{"compound": "WTaSe₃Te", "space_group": "P3m1, No. 156", "system": "-0.8% [112̄0] uniaxial strain", "method": "PBE+D3(BJ)", "V/N [Å³ per atom]": 21.5}
{"compound": "Ba₂SnZrO₆", "space_group": "P4/mmm, No. 123", "method": "PBEsol+U", "elastic stiffness coefficient c33 [GPa]": 308.1, "elastic stiffness coefficient c44 [GPa]": 89.32, "Hill-averaged Poisson ratio": 0.245, "vL (polycrystal) [km/s]": 6.527, "transverse sound velocity vt of the polycrystalline aggregate [km/s]": 3.792, "Debye temperature from elastic constants [K]": 516.0}
{"compound": "wurtzite GaSb", "space_group": "P63mc", "system": "-0.5% uniaxial strain along [11-20]", "method": "PW91", "lowest q = 0 optical phonon frequency ν_opt (minus sign if imaginary) [cm⁻¹]": 39.74}
{"compound": "CsLaV2O7", "space_group": "P4/mmm", "method": "DFT-r2SCAN", "maximum spin magnetic moment on a single atom [μB]": 0.000}
{"compound": "8H-SiC", "space_group": "P63mc", "system": "+3% biaxial strain in the (0001) plane", "expt.": "unstrained SiC (3C, F-43m): electronic permittivity = 6.52", "method": "DFT-PBEsol", "lowest q = 0 optical phonon frequency ν_opt (minus sign if imaginary) [cm⁻¹]": 109.3, "⟨ε∞⟩": 7.336}
{"compound": "RbZn2Al2", "space_group": "I4/mmm", "method": "PET-OMat-S (machine-learned potential)", "remark": "doubtful: it relaxed to a cell whose proportions differ from the given one's by over 8%; without LO-TO splitting", "ω_max(Γ) [cm⁻¹]": 216}
{"compound": "hcp Zn", "space_group": "P6₃/mmc, No. 194", "system": "P = 15 GPa", "expt.": "Zn (P63/mmc) at ambient pressure: volume = 15.21 Å³/atom (diffraction)", "method": "DFT-PBEsol", "V/N [Å³ per atom]": 12.4}
{"compound": "ZnSn₃O₄", "space_group": "Pmm2, No. 25", "method": "PBE+D3", "V/N [Å³ per atom]": 18.1}
{"compound": "Pd₄Au₃Ag₂In₃", "space_group": "P3̄m1, No. 164", "method": "MS2", "remark": "doubtful: it includes the strain energy of another functional's geometry", "ΔHf [eV/atom]": -0.32}
{"compound": "Cs₃AuS", "space_group": "P6₃/mmc, No. 194", "method": "HSE06@PBE", "calculated VBM–CBM gap [eV]": 2.67}
{"compound": "SnSiO4", "space_group": "P63mc", "method": "MS2", "calculated VBM–CBM gap [eV]": 3.38}
{"compound": "ordered ZrS₁.₅Se₀.₅", "space_group": "P3m1, No. 156", "method": "rev-vdW-DF2", "ΔHf [eV/atom]": -1.62}
{"compound": "Sc₅AlN₆", "space_group": "C2/m, No. 12", "method": "DFT-PBEsol", "ΔHf [eV/atom]": -1.93}
{"compound": "Ti₃W₃Al₂C₄", "space_group": "P3m1, No. 156", "method": "revPBE", "remark": "doubtful: it includes the strain energy of another functional's geometry", "ΔHf [eV/atom]": -0.43}
{"compound": "AgCu₃O₂", "space_group": "R3̄m, No. 166", "method": "r²SCAN+D3(BJ)", "remark": "doubtful: it includes the strain energy of another functional's geometry", "ΔHf [eV/atom]": -0.36}
{"compound": "BaSrTi2O6", "space_group": "Amm2", "expt.": "BaSrTi2O6 (alloy, Pm-3m): smallest direct gap = 3.96 eV (film, optical transmittance)", "method": "DFT-HSE06", "calculated minimum direct band gap [eV]": 3.674}
{"compound": "Sr2MnO4", "space_group": "I4/mmm", "expt.": "volume = 12.80 Å³/atom (diffraction)", "method": "DFT-PBE", "V/N [Å³ per atom]": 13.1}
{"compound": "MgZnNF", "space_group": "P6̄m2, No. 187", "system": "(0001) biaxial strain, ε = -3%", "method": "SevenNet-0 (machine-learned potential)", "remark": "without LO-TO splitting", "ω_max(Γ) [cm⁻¹]": 482}
{"compound": "KMnAlF₆", "space_group": "Imma, No. 74", "method": "PBE+U", "V/N [Å³ per atom]": 15.0}
{"compound": "K₂SeBr₆", "space_group": "Fm3̄m, No. 225", "system": "+2.25% (001) biaxial strain, out-of-plane dimension fixed", "method": "HSE06@PBE", "calculated VBM–CBM gap [eV]": 2.51}
{"compound": "ordered Hf₀.₂₅Ti₀.₇₅Si₂", "space_group": "Amm2, No. 38", "system": "[100]–[010] shear strain: +6.75%", "method": "DFT-r2SCAN", "average DOS within approximately ±0.4 eV of the Fermi level [states/eV per atom]": 0.266, "strain-induced change in total energy [meV/atom]": 29.11, "shearing stress (τ) [GPa]": 9.315}
{"compound": "NiRu₃Si₈", "space_group": "Pm3̄m, No. 221", "method": "vdW-DF-C09", "calculated VBM–CBM gap [eV]": 0.00}
{"compound": "rock-salt GaAs", "space_group": "Fm3̄m, No. 225", "expt.": "GaAs (F-43m): highest zone-centre phonon = 269.1 cm⁻¹ (polycrystal, 295 K, micro-Raman)", "method": "DFT-PBEsol", "remark": "without LO-TO splitting", "ω_max(Γ) [cm⁻¹]": 128}
{"compound": "IrWO₅", "space_group": "Amm2, No. 38", "method": "DFT-PBE", "a [Å]": 3.799, "unit cell dimension b [Å]": 3.961, "length of lattice vector c [Å]": 12.48, "ρ_calc [g/cm³]": 8.065, "average nearest-neighbor distance [Å]": 1.907, "smallest first-neighbour distance of tungsten [Å]": 1.803}